Calculated properties

monoclinic Ag2BaSe2SiTe2 [C2, #5] by r2SCAN + SOC => r2SCAN gap with the coupling 0.53 eV
monoclinic LaN3Y2 [C2/m, #12] by r2SCAN + SOC => r2SCAN gap with the coupling 0.59 eV
Ca3HfZr2N6 [C2/m] by r2SCAN + SOC => r2SCAN gap with the coupling 0.81 eV
monoclinic K2PbTe6Th2 [C2/m, #12] by r2SCAN + SOC => r2SCAN gap with the coupling 2.05 eV
SnGe2F8 [C2/m] by r2SCAN + SOC => r2SCAN gap with the coupling 3.86 eV
tetragonal AlKPo2 [I4/mcm, #140] by r2SCAN + SOC => r2SCAN gap with the coupling 1.10 eV
monoclinic O7P2Pd2 [C2/m, #12] by r2SCAN + SOC => r2SCAN gap with the coupling 1.04 eV
monoclinic Ag7S6Ta [Pc, #7] by r2SCAN + SOC => r2SCAN gap with the coupling 1.09 eV
α-N5P3 [C2/c, #15] by r2SCAN + SOC => r2SCAN gap with the coupling 4.15 eV [experiment: N5P3 (amorphous): optical gap 5.1 eV (film, approximate value)]
orthorhombic CeCsLiO3 [Cmcm, #63] by r2SCAN + SOC => r2SCAN gap with the coupling 2.42 eV
rhombohedral BiF6Ga [R-3, #148] by r2SCAN + SOC => r2SCAN gap with the coupling 4.74 eV
cubic CaF6He2Zr [Fm-3m, #225] by r2SCAN + SOC => r2SCAN gap with the coupling 7.65 eV
triclinic C20H14Cl2N2 [P-1, #2] by r2SCAN + SOC => r2SCAN gap with the coupling 3.78 eV
4H-GaSe by r2SCAN + SOC => r2SCAN gap with the coupling 1.46 eV [experiment: GaSe (P63mc): band gap 2.3 eV (film, 3 layers, 77 K, scanning tunnelling spectroscopy)]
monoclinic Ac2CeCs2S6 [C2/m, #12] by r2SCAN + SOC => r2SCAN gap with the coupling 1.36 eV
orthorhombic C16H12Br2N4O [Fdd2, #43] by r2SCAN + SOC => r2SCAN gap with the coupling 3.06 eV